DFT results

| compound | symmetry | case | functional | remark | result | lab value |
|---|---|---|---|---|---|---|
| pyrite-type PdS2 | Pa-3 | - | PW91 | - | density of states within about 0.4 eV of the Fermi level 0.571 states/eV per atom | - |
| Sr$_{2}$RhO$_{4}$ | No. 139 | - | PBEsol | - | density of states within about 0.2 eV of the Fermi level 0.467 states/eV per atom; spin polarisation near the Fermi level -31.98 %; largest spin moment on one atom 0.615 μB | - |
| LuRh2InBi | I4mm | - | r²SCAN | - | density of states within about 0.2 eV of the Fermi level 0.397 states/eV per atom | - |
| InV3O8 | Pnnm | - | PBE+U | - | lattice constant a 6.549 Å; lattice constant b 8.633 Å; lattice constant c 5.741 Å | - |
| Eu$_{6}$AgIn | No. 187 | - | MACE-MPA-0 (machine-learned potential) | - | volume 34.3 Å³ per atom | - |
| ScNbPS$_{2}$ | No. 160 | (0001) biaxial strain, ε = -0.5% | optB88-vdW | - | density of states within about 0.2 eV of the Fermi level 0.476 states/eV per atom; energy relative to the unstrained cell 0.469 meV/atom; mean in-plane stress, positive in tension -0.878 GPa | - |
| ordered In$_{0.25}$Ga$_{0.75}$N | No. 115 | (001) biaxial strain, ε = -1.2% | HSE06@PBE | - | theoretical band gap 2.04 eV | In0.25Ga0.75N (alloy, wurtzite, P63mc): band gap 2.71 eV (film, spectroscopic ellipsometry) |
| Al2NP | P3m1 | - | PBE | without LO-TO splitting | highest zone-center phonon 712 cm⁻¹ | - |
| Sr$_{2}$InSbO$_{6}$ | No. 123 | cell parameters taken from Ba$_{2}$InSbO$_{6}$ | PBEsol | - | mean distance to the nearest neighbour 2.179 Å; mean distance from the Sr site to its 12 nearest neighbours 2.947 Å | - |
| YSc5In2N8 | R3m | +4.5% uniaxial strain along [11-20], other dimensions held | r²SCAN+D3(BJ) | - | theoretical band gap 0.99 eV | - |
| InBiSb$_{4}$Se$_{6}$Te$_{3}$ | - | 2D sheet, biaxially strained in plane by +4.8% | PBE | - | electron effective mass 0.17 electron masses | - |
| WTeO$_{3}$Se$_{3}$ | No. 35 | - | r²SCAN+rVV10 | doubtful: it includes the strain energy of another functional's geometry | formation energy -0.52 eV per atom | - |